DFT results

When ordered Cd1.5Zn3.5Cl8 (Pm, #6) is calculated with DD-r2SCANH with spin-orbit coupling, the calculated band gap is 4.31 eV.
When HfGa7Sb8 (hafnium gallium antimonide) (F-43m, #216) is calculated with r2SCAN+rVV10, the calculated band gap is 0.00 eV.
We ran hybrid DFT (HSE06) on Bi4Ti3O12 (I4/mmm) and found that its calculated band gap is 2.78 eV. As measured, Bi4Ti3O12 (phase not stated) has a band gap of 3.1 eV.
We ran hybrid DFT (HSE06) on Cu2MgTiO4 (copper magnesium titanium oxide) (C2/c, #15) and found that its calculated band gap is 2.74 eV.
When Mg4ThN4 (I4/m) is calculated with hybrid DFT (HSE06), the calculated band gap is 1.93 eV.
When WMoS4 (P-6m2) is calculated with hybrid DFT (HSE06), the calculated band gap is 1.31 eV. Experiment gives WMoS4 (alloy, P63/mmc) a band gap of 1.4 eV (photoluminescence at ambient conditions).
When enargite-type copper thiophosphate is calculated with hybrid DFT (HSE06), the calculated band gap is 2.26 eV.
When AuGaTe2 (gold gallium telluride) (I-42d, #122) is calculated with hybrid DFT (HSE06) (remark: without spin-orbit coupling), the calculated band gap is 0.24 eV.
We ran HSE06+D3 on Cs4MgGa2As4 (cesium magnesium gallium arsenide) (I222, #23) and found that its calculated band gap is 1.34 eV.
When Na2SnGeP2 (Pm, #6) is calculated with hybrid DFT (HSE06), the calculated band gap is 1.10 eV.
When perovskite gadolinium orthogallate is calculated with hybrid DFT (HSE06), the calculated band gap is 5.72 eV.
When HgBeF4 (mercury beryllium fluoride) (Ama2, #40) is calculated with DFT (r2SCAN), the calculated band gap is 3.28 eV.
When wurtzite-derived zinc silicon nitride is calculated with DD-r2SCANH with spin-orbit coupling, the calculated band gap is 5.54 eV.
When Li8Ba3Ca3Si4N12 (C2/m) is calculated with r2SCAN+rVV10, the calculated band gap is 0.96 eV.
We ran hybrid DFT (HSE06) on TlLaTe2 (R-3m) and found that its calculated band gap is 1.33 eV.
We ran HSE06+D3 on CaGa2Te4 (calcium gallium telluride) (R-3m, #166) and found that its calculated band gap is 0.27 eV.
We ran hybrid DFT (HSE06) on GdMgAlO4 (gadolinium magnesium aluminum oxide) (Pnma, #62) and found that its calculated band gap is 5.10 eV.
We ran hybrid DFT (HSE06) on Y2Te2Se (R-3m, #166) and found that its calculated band gap is 1.55 eV.
We ran DFT (LDA) on TaMo2B2 (tantalum molybdenum boride) (P4/mbm, #127) and found that its calculated band gap is 0.00 eV.
We ran r2SCAN+rVV10 on La2Th (R-3m) (no spin) and found that its calculated band gap is 0.00 eV.
We ran r2SCAN+rVV10 on RbZr4Cl5 (P21/m) and found that its calculated band gap is 0.00 eV.
When Ge3Sb2O9 (P6_3/m, #176) is calculated with HSEsol, the calculated band gap is 4.56 eV.
We ran hybrid DFT (HSE06) on AlF4 (aluminum fluoride) (I4_1/amd, #141) and found that its calculated band gap is 7.07 eV.
We ran hybrid DFT (HSE06) on calcium erbium sulfide (CaEr2S4) (Pnma, #62) (remark: 4f levels left out) and found that its calculated band gap is 2.43 eV.
When KAlTe2 (potassium aluminum telluride) (C2/c, #15) is calculated with hybrid DFT (HSE06), the calculated band gap is 2.84 eV.
When KNaSn2O3 (potassium sodium tin oxide) (P2_13, #198) is calculated with r2SCAN+rVV10, the calculated band gap is 1.09 eV.
When AuAlS2 (R-3m) is calculated with hybrid DFT (HSE06), the calculated band gap is 2.43 eV.
We ran DFT (r2SCAN) on ScZr2N (scandium zirconium nitride) (R3m, #160) and found that its calculated band gap is 0.00 eV.
We ran DD-r2SCANH with spin-orbit coupling on Rb2Ti2O5 (P-43m) and found that its calculated band gap is 7.50 eV.
When LaScS3 (lanthanum scandium sulfide) (Pnma, #62) is calculated with evGW0, the calculated band gap is 3.79 eV.
We ran DD-RSH-CAM with spin-orbit coupling on R-niobium(V) oxide (C2/m, #12) and found that its calculated band gap is 4.72 eV. Experiment gives Nb2O5 (orthorhombic, Pbam) a band gap of 3.5 eV.
We ran r2SCANh on MgNbO3 (magnesium niobium oxide) (P-1, #2) and found that its calculated band gap is 1.55 eV.